First-principles data

Crystal  Symmetry  System  Method  Remark  V/N [A^3/atom]  measured
FeCaF₆  R3̄  -  r²SCAN  doubtful: two programs disagree under PBEsol  14.0  -
Zn₂MgBa  Fm3̄m  -  WC  -  24.5  -
SnRh₃  P6₃/mmc  -  r²SCAN  -  15.1  -
β-TeO₃  -  at 4 GPa  r²SCAN  -  11.1  TeO3 (R-3c) at ambient pressure: volume 11.35 Å³/atom (diffraction)
PtCoSi₄  P4/mmm  at 6 GPa  r²SCAN  -  13.6  -
WMo  Fd-3m  -  r2SCAN+SOC  -  15.8  -
VYSe₄  I4₁/amd  -  GGA-PBEsol  -  26.8  -
BiYNa₂Te₄  P2/m  -  AM05  -  32.0  -
B3AlN2As2  Cm  -  r²SCAN  -  11.0  -
PbTe₃  P4/mmm  -  MS-PBEl  -  33.1  -
NaBC  P6̄m2  -  PET-OMAD-S (machine-learned potential)  -  9.5  -
Rh2CuIn3  Cmmm  -  HISS  -  16.4  -
Pb5CdS5Se  P3m1  +2% uniaxial strain along [0001]  GGA-PBEsol  -  25.2  -
Al5P3O3  Pmm2  -  SOGGA  -  17.7  -
SnHgS  P3m1  -  GGA-PBEsol  -  24.6  -
Ba2SiF8  C2/m  -  r²SCAN  -  16.5  -
Tl₂O₂ClI  Pmm2  -  DFT-LDA  -  22.7  -
La₄S₄TeSe  C2/m  -  PET-OMAD-S (machine-learned potential)  -  33.9  -
Ti2TaSi3  P2/m  -  MACE-MPA-0 (machine-learned potential)  -  14.8  -
AlGaN₂  P4/nmm  -  PET-OMat-S (machine-learned potential)  -  9.1  -
B2 AlRh  Pm3̄m  -  PET-OMat-S (machine-learned potential)  -  13.5  -
InB3N2As2  Amm2  -  GGA-PBEsol  -  14.8  -
Cd₂SCl₂  P3̄m1  -  PET-OMAD-S+D3(BJ) (machine-learned potential)  -  21.5  -
InMgNO  Pmc2₁  -  r²SCAN  -  13.9  -
MoW₄C₅  Amm2  -  PET-OMAD-S (machine-learned potential)  -  10.3  -
AlInO₃  R3m  at 12 GPa  GGA-PBEsol  -  10.4  -
D022-Al₃Mg  I4/mmm  -  GGA-PBEsol  -  17.5  -
SnGeO₄  Pmmm  -  SG4  -  10.9  -
GaInBP₃  P3m1  uniaxial [0001] strain of -3%  PET-OMat-S+D3(BJ) (machine-learned potential)  -  18.5  -
Ag₂KPSe₄  I4̄2m  -  PET-OMat-S+D3(BJ) (machine-learned potential)  -  25.1  -
N₂H₈AtCl  F4̄3m  at 1.5 GPa  BEEF-vdW  -  12.1  -
antifluorite Mg₂Si  -  biaxial ε∥ = +2%, (111) plane  N12  -  20.5  unstrained Mg2Si (Fm-3m): volume 21.34 Å³/atom (diffraction)